Computed values

Calculations on BaMg₂O₃ (space group Cmc2₁, No. 36) (no spin) with r2SCAN yield a calculated smallest direct gap of 4.27 eV.
With HSE06, we obtain for Mg₃Hg₂Se₅ (space group I-4m2, No. 119) a calculated smallest direct gap of 1.41 eV.
With HSE06, we obtain for Sr₃InP₃ (space group Pnma, No. 62) a calculated smallest direct gap of 1.43 eV and a calculated fundamental gap including spin–orbit effects of 1.42 eV.
Calculations on Pr2SeS2 (space group P-3m1) with HSE06 (remark: 4f levels left out) yield a calculated smallest direct gap of 2.87 eV.
Calculations on Ca₂PO₃N (space group Pnma, No. 62) with HSE06 yield a calculated smallest direct gap of 5.48 eV.
With HSEsol, we obtain for LaSb3Se6 (space group P21/m) a calculated smallest direct gap of 1.18 eV, a ρ_calc of 5.73 g/cm3 and an energy relative to competing phases of 5 meV per atom.
With HSE06, we obtain for Ga₂Si₂O₇ (space group C2/c, No. 15) a calculated smallest direct gap of 5.98 eV.
Measurements on ZnGa2GeN4 (alloy, P63mc) find a band gap of 3.02 eV. With HSE06, we obtain for ZnGa₂GeN₄ (space group I-42m, No. 121) a calculated smallest direct gap of 3.04 eV.
In the lab, ZnGa2Te4 (I-4) shows a band gap of 1.35 eV (defect chalcopyrite, 298 K, structure uncertain). Calculations on defect chalcopyrite ZnGa₂Te₄ (space group I-4, No. 82) with r2SCAN yield a calculated smallest direct gap of 1.56 eV.
Calculations on Cs₂PdS₈ (space group I4₁/acd, No. 142) with r2SCAN+rVV10 yield a calculated smallest direct gap of 1.45 eV.
Calculations on Y₂FeCrO₆ (space group P2₁/c, No. 14) with HSE06 yield a calculated smallest direct gap of 3.07 eV.
With HSE06, we obtain for Cu₂InAlSe₄ (space group I-4, No. 82) a calculated smallest direct gap of 1.50 eV and a calculated fundamental gap including spin–orbit effects of 1.42 eV.